Crystal	Space group	experiment	Theory	Remark	Result
rock-salt HfC	-	-	r²SCAN	without LO-TO splitting	top optical phonon 420 cm-1
rock-salt YAs	Fm-3m	volume 24.21 Å³/atom (diffraction)	PBEsol	-	volume 24 Å³/atom
Ga	Cmce	-	r²SCAN	-	density of states within about 0.2 eV of the Fermi level 0.180 states/eV per atom; Drude plasma energy (mean over directions) 5.613 eV; resistivity times mean free path, ρλ (mean over directions) 19.83 10⁻¹⁶ Ω m²
TaHfC2	P-3m1	-	LDA	-	density of states within about 0.2 eV of the Fermi level 0.291 states/eV per atom; mean Fermi velocity 6.043 10⁵ m/s